{"compound": "intermetallic NbRu₂Al", "space_group": "Fm-3m", "system": "+1.5% equibiaxial strain in (001)", "measured": "unstrained NbRu2Al (Fm-3m): volume 14.43 Å³/atom (diffraction)", "method": "DFT-LDA", "volume [Å³/atom]": 14.4}